Computed values

* tetragonal Ga5P2As3 (I-4m2): vdW-DF-C09 computed minimum vertical band gap 0.609 eV; vs observed: GaAs0.6P0.4 (alloy, F-43m): band gap = 1.91 eV (300 K)
* NbWSi4 (Amm2), -1.2% biaxial strain in the (010) plane: DFT-PBE D(E) averaged from about 0.2 eV below to about 0.2 eV above E_F 0.580 states/eV per atom, average in-plane stress (tensile positive) -3.938 GPa
* Pd (Fm-3m): r2SCAN+rVV10 volume per atom 14.7 Å3/atom; vs observed: volume = 14.71 Å³/atom (diffraction)
* monoclinic InGaAs2 (Cm), ε_[010] = +2.4%, uniaxial: PBE0 computed band gap E_g 1.28 eV; vs observed: Ga0.5In0.5As (alloy): band gap = 0.8 eV (polycrystal, 100 K, direct, n = 5e16 to 2.5e18 cm-3, photoconductivity)
* monoclinic TiMo2SnS8 (C2/m): optB86b-vdW computed band gap E_g 0.00 eV
* rhombohedral Ga2TeSe (R3m): PET-MAD-S 1.6+D3(BJ) (machine-learned potential) formation energy -0.53 eV atom⁻¹
* monoclinic In5Al2GaSe8 (C2): DFT (r2SCAN) crystal density 5.138 g/cc, avg. NN distance r_NN 2.588 angstrom, lattice constant a 11.50 angstrom, lattice parameter b 6.485 angstrom, c-axis lattice parameter 11.53 angstrom, β angle of the conventional unit cell 90.13 deg
* wurtzite CuCl (P63mc): DFT-PBEsol hole eff. mass (directional harmonic avg.) 0.787 m_e; vs observed: CuCl (F-43m): hole mass = 1.8 m_e (from exciton reduced and total masses, exciton spectroscopy)
* orthorhombic W2RuIrO8 (Cmm2): AM05 (remark: doubtful) D(E) averaged from about 0.4 eV below to about 0.4 eV above E_F 0.345 states/eV per atom
* trigonal ZrHfS2Se2 (P-3m1): vdW-DF volume per atom 26.4 Å3/atom
* hexagonal MnS (manganous sulfide) (P6_3/mmc), ε_[11-20] = -0.8%, uniaxial: SCAN highest spin moment of any atom 4.214 μ_B; vs observed: unstrained MnS (α, Fm-3m): ordered moment = 5 μB (for Mn, low temperature, neutron diffraction)
* tetragonal KScTi2O6 (P4/mmm): DFT-PBE formation energy -2.80 eV atom⁻¹
* trigonal Cd4Zn2S3Se3 (P3m1): Stillinger-Weber (force field) elastic constant C44 31.66 GPa, Voigt-Reuss-Hill Poisson ratio ν_VRH 0.264, longitudinal wave speed c_L in a polycrystal 4.636 km s⁻¹, transverse acoustic velocity v_T in polycrystalline form 2.624 km s⁻¹, Debye temperature from elastic constants 299.2 K
* rhombohedral Li7NbO6 (R3): PET-OMAD-S (machine-learned potential) elastic constant C44 74.56 GPa, Voigt-Reuss-Hill Poisson ratio ν_VRH 0.239, longitudinal wave speed c_L in a polycrystal 7.530 km s⁻¹, transverse acoustic velocity v_T in polycrystalline form 4.407 km s⁻¹, Debye temperature from elastic constants 695.7 K
* monoclinic Ni4GeSi3 (Pm): DFT-PBEsol D(E) averaged from about 0.2 eV below to about 0.2 eV above E_F 0.255 states/eV per atom
* hexagonal Mn3Fe3Cd2 (P-6m2): DFT-PBEsol avg. NN distance r_NN 2.421 angstrom, lattice constant a 5.345 angstrom, c-axis lattice parameter 4.186 angstrom, mean distance between the cadmium site and the 12 closest atoms 2.701 angstrom
* orthorhombic Ba2SrTi3O9 (Amm2): MACE-MPA-0+D3(BJ) (machine-learned potential) formation energy -3.34 eV atom⁻¹
* monoclinic CdZnSSe (Cm), biaxially strained by -1.5% in the (010) plane: PET-MAD-S 1.6+D3(BJ) (machine-learned potential) total energy per atom referenced to zero strain 3.465 meV per atom, average in-plane stress (tensile positive) -1.504 GPa
* argutite (germanium(IV) oxide): r2SCAN+D3(BJ)-ATM volume per atom 9.3 Å3/atom; vs observed: volume = 9.22 Å³/atom (diffraction)
* A15 Nb3Ir: DFT (r2SCAN) D(E) averaged from about 0.2 eV below to about 0.2 eV above E_F 0.605 states/eV per atom
* orthorhombic WMo3S8 (Imm2), biaxially strained by +1.6% in the (010) plane: GFN1-xTB (tight binding) (remark: doubtful: it relaxed to a cell whose proportions differ from the given one's by over 8%) volume per atom 18.1 Å3/atom
* trigonal ZrSnS2Se2 (P3m1): r2SCAN+D3(BJ) hole eff. mass (directional harmonic avg.) 0.353 m_e
* tetragonal Sr2ZrRuO6 (I4/m): DFT-PBE formation energy -2.57 eV atom⁻¹
* Mo2SSe3, ultrathin sheet, uniaxial ΔL/L_0 = +2% along the in-plane direction orthogonal to a shortest lattice vector: PBE+rVV10L (remark: doubtful) ionization potential 5.35 eV